Computed values

Calculations on Tm4S3 (space group R-3m) with r2SCAN+D4 yield a cell volume per atom of 21.5 A^3/atom.
Calculations on BaPd₃Ge (space group Imma) with r2SCAN meta-GGA yield a cell volume per atom of 21.8 A^3/atom.
With HSE06+D3, we obtain for La₃AgSnS₇ (space group P6₃) a cell volume per atom of 22.5 A^3/atom.
With r2SCAN+rVV10, we obtain for Cu₂BeSnS₄ (space group I4̄2m) a cell volume per atom of 18.1 A^3/atom.
With r2SCAN meta-GGA, we obtain for NiCu7 (space group Fm-3m) a cell volume per atom of 11.3 A^3/atom.
With r2SCAN+rVV10, we obtain for CuGeAsTe (space group R3m) a cell volume per atom of 24.2 A^3/atom.
Calculations on MgIn2S4 (space group Fd-3m) with HSEsol yield a cell volume per atom of 21.9 A^3/atom. In the lab, it shows a volume of 21.80 Å³/atom (diffraction).
With r2SCAN+rVV10, we obtain for MgPd₃As (space group Pnma) a cell volume per atom of 16.1 A^3/atom.